Y2IrIn (space group P4/mmm)
functional: optB88-vdW
computed band gap: 0.00 eV

MgSc5Ir4 (space group P4/mmm), (110) surface, 4.4 Å film
functional: optB88-vdW
computed band gap: 0.00 eV

monoclinic IrPt4NiSi4 (space group Pm)
functional: r2SCAN
computed band gap: 0.00 eV

monoclinic InGaAsSb (0 1 0) (space group Cm), 10.8 Å slab
functional: HSE06
computed band gap: 1.23 eV

TaIr2 (space group I41/amd), (101) surface, 7.7 Å film
functional: r2SCAN+SOC
computed band gap: 0.00 eV

monoclinic Au3Ag2In (0 0 1) (space group P2/m), 12.8 Å slab
functional: HSE06
computed band gap: 0.00 eV

tetragonal CaCu2O2 (space group I4_1/amd)
functional: B3LYP
computed band gap: 3.34 eV

orthorhombic Ti3Nb3Ge4 (space group Amm2)
functional: OFR2
computed band gap: 0.00 eV

hexagonal ZrSe2 (zirconium diselenide) (space group P6_3mc), 2D slab, 1 layer thick
functional: LDA
computed band gap: 0.26 eV
experiment: ZrSe2 (P-3m1): band gap 1.1 eV (film, doped, 1 layer, 300 K, ARPES)

perovskite calcium hafnium sulfide (1 0 0), 3.5 Å slab
functional: HSEsol
computed band gap: 1.34 eV

monoclinic IrBiP (0 0 1) (space group P2_1/c), 8.8 Å slab
functional: mBEEF
computed band gap: 0.00 eV

orthorhombic Mn2Fe2Ni3 (space group Imm2)
functional: PBEsol
remark: doubtful
computed band gap: 0.00 eV

Hf2VC3 (space group P-3m1), (10-10) surface, 5.5 Å film
functional: HSE06
computed band gap: 0.00 eV

tetragonal VAu8 (space group I4/mmm)
functional: PBEsol
remark: not the ground state
computed band gap: 0.00 eV

monoclinic InRhCu10 (space group Cm)
functional: PBEsol
computed band gap: 0.00 eV

tetragonal YNi2Sb2 (space group P4/nmm)
functional: HSE06
computed band gap: 0.00 eV

monoclinic Sb4S2SeTe3 (space group Cm), 2D slab, 2 monolayers
functional: vdW-DF-C09
computed band gap: 0.16 eV

RbLi2F3 (space group I4/mmm)
functional: WC
computed band gap: 6.98 eV

trigonal K3H2Cl (space group P-3m1)
functional: r2SCAN+D4
computed band gap: 4.17 eV

orthorhombic Pd4Au5 (0 1 0) (space group Immm), 8.5 Å slab
functional: HSE06
computed band gap: 0.00 eV

orthorhombic SnSeTe (1 1 0) (space group Pnma), 7.8 Å slab
functional: HSE06
computed band gap: 0.00 eV

monoclinic Zr2CoGe (0 0 1) (space group P2_1/m), 13.7 Å slab
functional: r2SCAN
computed band gap: 0.00 eV

trigonal IrCo (10-11) (space group P-3m1), 8.8 Å slab
functional: PBEsol
computed band gap: 0.00 eV

monoclinic RbTlLaInO4 (space group P2/m)
functional: HSE06
computed band gap: 2.25 eV